Computed values

With WC, we obtain for CoOsCaC₂ [I-4m2, #119] a mean density of states in a window of roughly ±0.2 eV centred on EF of 0.444 states/eV per atom.

Calculations on ordered In₀.₄Al₀.₆As₀.₂Sb₀.₈ [Cm, #8] with LDA (remark: doubtful: it includes the strain energy of another functional's geometry) yield a ΔHf of -0.16 eV atom⁻¹.

Calculations on Zr2O [P42/mnm] with HSE06 yield a mean density of states in a window of roughly ±0.2 eV centred on EF of 0.362 states/eV per atom.

Calculations on ZnCuPt₂ [I4/mmm, #139] with PBEsol yield a bulk modulus of 214 GPa.

Calculations on NbNO₅ [P4/nmm, #129] with r2SCAN (remark: doubtful: two programs disagree under PBEsol) yield an elastic tensor component C33 of 189.5 GPa.

With PET-OMat-S (machine-learned potential), we obtain for B₂Al₃As₄Sb [Imm2, #44] (remark: without LO-TO splitting) a highest Γ-point phonon frequency of 567 1/cm.

Calculations on ordered Ga₀.₅Al₁.₅NAs [Cm, #8] ((010) plane strained biaxially by -1%) with HSE06 yield a calculated direct band gap of 0.837 eV.

Calculations on PdCoIr₂Si₂ [P3m1, #156] ((0001) plane strained biaxially by -1%) with HSE06 yield a magnetization M of 0.33 μB/atom.

With r2SCAN+D3(BJ), we obtain for PbHf₃In₄Te₄ [Pm, #6] an average nearest-neighbor distance at the 4-coordinate Hf site of 3.013 Å.

Calculations on ZrTi2Pt3Si3 [P3m1] with r2SCAN yield an electron band mass of 0.51 mₑ.

With r2SCAN, we obtain for HfNiAl [P-62m] (-1.2% uniaxial strain along [1-100]) (remark: doubtful) an E(ε) − E(0) of 1.003 meV per atom.

Calculations on Cu₆Ni₂Co₃Rh [I4/mmm, #139] with r2SCAN yield an elastic tensor component C44 of 89.12 GPa and a maximum local spin moment of 2.202 Bohr magnetons.

With LDA, we obtain for Sc₂Gd₂O [P4/mmm, #123] (at a pressure of 8 GPa) a magnetization M of 2.80 μB/atom.

With PBEsol, we obtain for PtFe₇ [Cmmm, #65] ((010) plane strained biaxially by -2%) a magnetization M of 2.04 μB/atom.

With HSE06+D3, we obtain for ordered NbReS₃.₅Te₀.₅ [Pm, #6] a calculated VBM–CBM gap of 1.07 eV.

With r2SCAN, we obtain for Sc2RuPd [Fm-3m] a lattice constant a of 6.476 Å, a volumetric mass density of 7.273 g/cm^3 and a mean nearest-neighbour distance of 2.804 Å.

With r2SCAN, we obtain for MnCuO₂ [P-1, #2] a mean atomic volume of 11.5 Å³ per atom. Measurements on MnCuO2 (C2/m) find a volume of 11.38 Å³/atom (diffraction).

Calculations on ordered PbZr₀.₅Ti₀.₅O₃ [Pmm2, #25] ((001) plane strained biaxially by +0.75%) with LDA (remark: doubtful) yield an electron band mass of 0.46 mₑ.

Calculations on PbCdSeTe [P4/nmm, #129] (at a pressure of 4 GPa) with r2SCAN yield a median photon energy hν for optical transitions of 2.555 eV.

With RS-DDH, we obtain for C₆H₄Br₂S [P2₁/c, #14] (at a pressure of 0.5 GPa) a calculated VBM–CBM gap of 4.44 eV.

With AM05, we obtain for cubic Laves phase Ni₂Ca a mean density of states in a window of roughly ±0.2 eV centred on EF of 0.886 states/eV per atom.

With r2SCAN-L, we obtain for Li₂MgSiS₄ [I-42m, #121] a ΔHf of -1.30 eV atom⁻¹.

Calculations on CuV₇ [Im-3m, #229] with PET-OMAD-S (machine-learned potential) yield a lowest optical-branch frequency at the BZ center (negative for an imaginary mode) of 114.6 1/cm.

With PBEsol, we obtain for ordered Sc₀.₆In₀.₂Ga₀.₂N [Imm2, #44] ((001) plane strained biaxially by -3%) a calculated direct band gap of 0.734 eV.